First-principles data

| crystal | space group | observed | theory | result |
|---|---|---|---|---|
| Cs$_2$PdF$_4$ | P4/mmm | - | r2SCAN+rVV10 | volume 23.7 Å3/atom |
| silver iodide | Cm | - | HSEsol | net magnetic moment μ 0.00 μB/atom |
| ThIn | P213 | ThIn (Pbcm): volume = 29.22 Å³/atom (diffraction) | DFT-PBEsol | volume 28.7 Å3/atom |
| orthorhombic LuFeO$_3$ | - | - | DFT (r2SCAN) | ΔE$_f$ -2.78 eV atom⁻¹ |
| Ba$_3$Fe$_4$MoO$_{12}$ | C2 | - | r2SCAN+U | energy relative to competing phases 23 meV per atom |
| Fe2IrTcO8 | P2 | - | DFT (r2SCAN) | net magnetic moment μ 0.50 μB/atom |
| LiFeO2 | Pmmn | - | DFT (r2SCAN) | magnetization μ_0M (r2SCAN) 0.00 T |
| Li$_4$YCl$_5$ | P6$_3$/mmc | - | DFT (r2SCAN) | volume 17.9 Å3/atom |
| Li$_3$La$_3$Sb$_4$ | I$\bar{4}$3d | - | r2SCAN+rVV10 | theoretical band gap 0.50 eV |
| ThNiAsN | P4/nmm | - | DFT (r2SCAN) | net magnetic moment μ 0.00 μB/atom |
| Cs$_7$PdP$_2$ | Cmcm | - | DFT (r2SCAN) | theoretical density 2.51 g/cc; cohesive energy per atom 1.85 eV atom⁻¹ |
| LiSc$_5$S$_8$ | C2/m | - | hybrid DFT (HSE06) | theoretical band gap 1.46 eV |